Within r2SCAN, PrTiSbO6 (space group P312) is found to have a bulk modulus of 151 GPa.

AuAl7W12O48 (space group P1, no. 1) was studied in r2SCAN, where its volume equals 15 Å³ per atom.

MnCr2S4 (space group C2/m) was studied in r2SCAN+rVV10, where its largest atomic moment equals 4.20 μB, its magnetisation equals 0.00 T and its lead of parallel spins over the best other order equals -64 meV per magnetic atom. In the lab, MnCr2S4 (Fd-3m) shows an ordered moment of 4.7 μB (powder, for Mn, 4.2 K, neutron diffraction). In the lab, MnCr2S4 (spinel, Fd-3m) shows a saturation moment per atom of 0.186 μB (low temperature, canted Mn sublattice).

Within the study of doping limits (r2SCAN+rVV10, against HSE06's band edges), CuAu-ordered GaAlAs2 (space group P-4m2, no. 115) is found to have a n-type doping limit below the conduction-band bottom of -0.23 eV and a p-type doping limit above the valence-band top of -0.51 eV.